Crystal & Space group & Case & Functional & Remark & Result & expt. \\
\hline
MgCu₂SnTe₄ & No. 121 & - & PBE0 & - & calculated minimum vertical band gap 1.626 eV & - \\
Mg3ZnSe4 & R-3m & - & PBEsol & - & lattice parameter a 3.822 angstrom; unit cell dimension c 37.45 angstrom; D_calc 4.775 g/cm³; average nearest-neighbor distance 2.691 angstrom & - \\
fcc copper & - & -1% uniaxial strain along [001] & AM05 & - & mean atomic volume 11.3 A^3/atom & unstrained Cu (Fm-3m): volume 11.81 Å³/atom (diffraction) \\
InAl₃Ga₂N₆ & No. 8 & +3% biaxial strain in the (001) plane, other dimensions held & r²SCAN & - & strain energy 29.08 meV atom⁻¹; mean in-plane stress (negative in compression) 12.69 GPa & - \\
tetragonal rutile tin dioxide & - & - & PBEsol on HSE06 bands + spin-orbit coupling & - & orientation-averaged electron mobility at 300 K 375.6 cm²/Vs; basal-plane component of the electron mobility tensor at 300 K 323.8 cm²/Vs; electron mobility μ_e in the c direction at 300 K 479.2 cm²/Vs & electron mobility 240 cm²/(V s) (rutile, single crystal, 300 K, Hall mobility), electron mobility 255 cm²/(V s) (cassiterite, lattice mobility), electron mobility 240 cm²/(V s) (single crystal, 295 K, Hall mobility, Hall effect) \\
Sn₂S₂SeTe & No. 156 & - & rVV10 & - & elastic stiffness coefficient c33 31.27 GPa; elastic stiffness coefficient c44 7.50 GPa; Poisson's ratio (Voigt–Reuss–Hill average) 0.329 & - \\
Ge₅Si₂C & No. 35 & at 12 GPa & AM05 & - & density of states N(E) averaged over approximately E_F ± 0.2 eV 0.059 states/eV per atom & - \\
Mg₂Hg₂TeSe₃ & No. 8 & - & PBEsol & doubtful & hole effective mass (harmonic mean over directions) 0.182 m_e & - \\